compound, space group, case, method, remark, result, experimental value
orthorhombic ZrNiSi₂(100) slab, Pmn2₁, 3.8-Å-thick slab, DFT (PBEsol), -, theoretical band gap 0.00 eV, -
orthorhombic Bi₂Se₃, Pnma, -, DFT (PBEsol), -, volume 27.4 Å³ per atom, volume = 28.11 Å³/atom (diffraction)
SnSiS2Se2, Pm, "neutral Se interstitial, 24-atom cell, from the pure elements", PBE+D3, -, formation energy 0.79 eV, -
rhombohedral Be₃CdS₃Se(112̄0) slab, R3m, 7.2-Å-thick slab, DFT (PBEsol), -, electron affinity 3.43 eV, -
orthorhombic BaPbSn₂O₆, Amm2, "neutral point defect Pb_Sn, vs. pure elements, 30 atoms/cell", PET-OMat-S (machine-learned potential), -, formation energy 2.67 eV, -
orthorhombic AlAs, Imm2, "neutral point defect As_Al, -1.6% biaxial strain in the (110) plane, 32-atom supercell", DFT (PBEsol), -, mean outward shift of the defect site's first shell of neighbours 0.128 Å; largest shift of a host atom 0.176 Å, -
trigonal PtCuAl₃, P3m1, -, DFT (LDA), -, density of states within about 0.2 eV of the Fermi level 0.198 states/eV per atom, -
rhombohedral Ge₃Si(112̄0) slab, R3m, "7.9 Å slab, dangling bonds saturated with H", DFT (PBEsol), -, electron affinity 3.37 eV, -
rhombohedral Ba₃Sr₂Al₉, R3m, -, PET-MAD-S 1.6 (machine-learned potential), -, shear modulus (Hill average) 29.24 GPa; Young's modulus (Hill average) 70.34 GPa; highest zone-centre vibration of the computed cell 310.0 cm⁻¹; energy of mixing from Sr5Al9 and Ba5Al9 in the R-3m structure 19.51 meV/atom, -
orthorhombic SnSiO₄, C222₁, "neutral point defect Oᵢ, vs. pure elements, 24 atoms/cell", PBEsol+D3(BJ), doubtful: it includes the strain energy of another functional's geometry, formation energy 1.31 eV, -
trigonal Te, P3₁21, "point defect Br_Te, substituted fraction x = 1/27", DFT (PBE), -, substitution energy -0.10 eV, -
orthorhombic SnO, Pmn2₁, "nanosheet, N = 4 layers", HSE06@PBE, -, electron affinity 3.20 eV, "SnO (P4/nmm): electron affinity = 3.8 eV (printed film about 4 nm thick, UPS)"
rutile MgF2, P42/mnm, "(110) surface, 16.4 Å film", r2SCAN+D4, -, surface energy 0.87 J/m², -
tetragonal SrAuSi₃, I4mm, "neutral point defect V_Sr, vs. pure elements, 25 atoms/cell", MACE-MPA-0 (machine-learned potential), -, formation energy 2.76 eV, -
trigonal TaSiC₂, P3m1, "point defect Ga_Si (site 3 of 3), substituted fraction x = 1/9", DFT (PBE), -, density of states within about 0.4 eV of the Fermi level 0.251 states/eV per atom, -
NiCu, P-6m2, "(11-20) surface, 4.9 Å film", PET-OMat-S (machine-learned potential), -, surface energy 2.11 J/m², -
triclinic MnS₂, P1̄, -, r2SCAN+D3(BJ), -, theoretical smallest direct gap 0.408 eV, -
Ni3Sn, P63/mmc, "(0001) surface, 4.2 Å film", DFT (PBE), -, work function 4.46 eV, -
monoclinic Cu₂AgTaS₂Te₂, P2, -, DFT (LDA), -, electron effective mass 1.05 electron masses, -
Zr3Ge3N8, R3, "O substituting for N (next to 3 Ge), 1 in 16", DFT (PBE), -, substitution energy -1.57 eV, -
trigonal Al₂SbAs, P3m1, -, hybrid DFT (HSE06), -, theoretical band gap 1.01 eV, -
rhombohedral Ga₃Al₂P₄As(112̄0) slab, R3m, 5.9-Å-thick slab, r2SCAN+D3(BJ)-ATM, doubtful: it includes the strain energy of another functional's geometry, surface energy 1.08 J/m², -
rhombohedral In₄GaP₅, R3m, -, GFN1-xTB (tight binding), -, bulk modulus 69 GPa, -
trigonal Na₂PdC₂, P3̄m1, "neutral point defect Naᵢ, simulation box of 30 atoms", DFT (r2SCAN), -, largest shift of a host atom 0.413 Å, -
orthorhombic MgCdZn₂O₄(010) slab, Amm2, 7.9-Å-thick slab, DFT (PBEsol), -, ionization energy 5.61 eV, -
orthorhombic GaTeCl, Pnnm, "nanosheet, N = 2 layers", r2SCAN+D3(BJ), -, cleavage energy 0.25 J/m², -
tetragonal SnGeSi₆, P4̄2m, "point defect Sb_Ge, substituted fraction x = 1/4", DFT (PBE), -, lattice constant a 5.654 Å; lattice constant c 5.710 Å; mean distance from the doped site to its 4 nearest neighbours 2.621 Å; change in volume per atom 1.102 %, -
orthorhombic Mg₂ZnO₃(001) slab, Immm, 13.6-Å-thick slab, PW91, -, theoretical smallest direct gap 1.475 eV, -
tetragonal AlInGa₂Sb₄, P4̄2m, -, PET-OMAD-S (machine-learned potential), -, longitudinal speed of sound in a polycrystal 3.952 km/s; transverse speed of sound in a polycrystal 2.204 km/s; elastic Debye temperature 234.8 K, -
monoclinic BaSrPt₂Sb₆, C2, "neutral point defect V_Pt (site 2 of 2), vs. pure elements, 30 atoms/cell", PET-OMAD-S (machine-learned potential), -, formation energy 0.89 eV, -
monoclinic HfSnS₃O, Cm, -, DFT (r2SCAN), -, density 5.431 g/cm³; mean distance to the nearest neighbour 2.236 Å; lattice constant a 8.112 Å; lattice constant b 8.478 Å; lattice constant c 7.304 Å; β of the conventional cell 94.61 °, -
hexagonal Fe₂SeTe(112̄0) slab, P6̄m2, 4.0-Å-thick slab, DFT (PBE), -, surface energy 0.26 J/m², -